DFT results

compound; space group; system; method; remark; result; expt.
calcium beryllium oxide (Ca₁₂Be₁₇O₂₉); F4̄3m, no. 216; -; DFT-r2SCAN; -; "density 2.68 g/cm³; energy above competing phases 21 meV/atom; cohesive energy 6.02 eV/atom"; -
Fe-Co-Al compound Fe₂Co₂Al₇; R3̄m, no. 166; -; DFT-r2SCAN; -; "largest atomic moment 2.06 μB; magnetisation 0.00 T; size of the spin polarisation at Fermi level 0.00 %; lead of parallel spins over the best other order -17 meV per magnetic atom"; -
gold gallium iodide (AuGaI₄); P2/c, no. 13; -; optB86b-vdW; -; magnetic moment 0.00 μB per atom; -
calcium cobalt oxide (CaCo₂O₄); I4₁/a, no. 88; -; r2SCAN+U; -; formation energy -1.78 eV per atom; -
scandium osmium carbide (Sc₃OsC₄); Immm, no. 71; (100) face; DFT-r2SCAN; -; surface energy 2.31 J/m²; -
terbium manganese silicide (TbMnSi); P4/nmm, no. 129; -; DFT-r2SCAN; -; "density 6.91 g/cm³; energy above competing phases -14 meV/atom; states at Fermi level 0.41 per eV per atom"; -
manganese palladium oxide (MnPdO₄); Cmmm, no. 65; -; r2SCAN+U; -; formation energy -1.16 eV per atom; -
potassium aluminum hydride (KAlH₄); P4/mmm, no. 123; (201) face; DFT-r2SCAN; perhaps lowered by a distortion; surface energy 0.26 J/m²; -
rubidium nickel hydride (RbNiH₃); P6₃/mmc, no. 194; -; DFT-r2SCAN; -; "largest atomic moment 0.81 μB; magnetisation 0.00 T; lead of parallel spins over the best other order -101 meV per magnetic atom"; -
Ba₂GaSbS₅; Pnma, no. 62; (210) face; r2SCAN+rVV10; -; surface energy 0.44 J/m²; -
LiBaP₃O₉·3H₂O; P1̄, no. 2; start: r²SCAN; GW (G0W0 from r2SCAN); -; computed band gap 9.26 eV; -
Tb-Ag-Ga compound TbAgGa₂; Pnma, no. 62; (001) face; DFT-r2SCAN; -; surface energy 1.30 J/m²; -
Sr7Zr(BO3)6; R-3; -; DFT-r2SCAN; -; "shear modulus 38 GPa; Young's modulus 89 GPa"; -
Ac3SiTe2; Fddd; (102) surface; r2SCAN+rVV10; -; work function 2.81 eV; -
hafnium cobalt silicide (Hf₃Co₂Si₃); Cmcm, no. 63; -; PBEsol+DMFT at 600 K with a fixed double counting, paramagnetic; -; "paramagnet's gap by DMFT 0.0 eV; mass enhancement by DMFT 1.22; electronic heat capacity coefficient γ by DMFT, per formula unit 22.4 mJ/(mol K²); instantaneous local moment by DMFT 1.39 μB; lasting local moment by DMFT 0.20 μB"; -
CdAs2; I4122; -; DFT-r2SCAN; -; bulk modulus 44 GPa; -
Ba₃Bi₂TeO₉; P3̄c1, no. 165; -; DFT-r2SCAN; -; volume 16.5 Å³ per atom; volume 16.41 Å³/atom (diffraction)
Co2Si; Pnma; -; PBEsol+DMFT at 600 K with a fixed double counting; -; "magnetic ions' share of the states at the poorer edge of the gap by DMFT, taken as 0 if there is no gap or a wide band sets it 0.00 %; mean lasting moment of the Co atoms by DMFT 0.25 μB"; -
LiV₄O₅F₇; P1, no. 1; -; r2SCAN+U; -; volume 11.4 Å³ per atom; -
zinc-blende MnS; -; -; r2SCAN+rVV10; -; volume 21.0 Å³ per atom; volume 21.95 Å³/atom (diffraction)
barium rhodium germanide (BaRh₂Ge₂); I4/mmm, no. 139; -; DFT-r2SCAN; -; volume 21.4 Å³ per atom; -
RbGeBr3; Pna21; -; r2SCAN+rVV10; -; computed band gap 2.12 eV; RbGeBr3 (perovskite): band gap 2.74 eV
barium manganese oxide (Ba₅Mn₅O₁₄); Ama2, no. 40; -; DFT-r2SCAN; -; bulk modulus 105 GPa; -
ZnAlAsSe; Pmm2; -; DFT-r2SCAN; -; bulk modulus 68 GPa; -
HgSbAs; I2₁2₁2₁, no. 24; (110) face; r2SCAN+rVV10; -; surface energy 0.39 J/m²; -
TTCP (Ca₄O(PO₄)₂); -; -; DFT-r2SCAN; -; bulk modulus 85 GPa; -
K₂SeBr₆; Fm3̄m, no. 225; -; r2SCAN+rVV10; -; bulk modulus 19 GPa; bulk modulus 16.7 GPa (Brillouin scattering / ultrasonics)
calcium copper platinum oxide (CaCu₃Pt₄O₁₂); Im3̄, no. 204; -; DFT-r2SCAN; -; computed band gap 0.69 eV; -
CaScSb; I4/mmm; -; DFT-r2SCAN; -; "ratio of the density of states at the Fermi level to its mean on the emptier side 1.1; mean density of states on the emptier side 0.44 per eV per atom"; -
Li₂MnGeO₄; Pmn2₁, no. 31; -; r2SCAN+U; -; magnetic moment 0.00 μB per atom; -
indium aluminum arsenide (InAl₂As₃); Cc, no. 9; -; DFT-r2SCAN; -; "shear modulus 39 GPa; Young's modulus 99 GPa"; -
Ag₂BeSiS₄; Pc, no. 7; -; DFT-r2SCAN; -; bulk modulus 73 GPa; -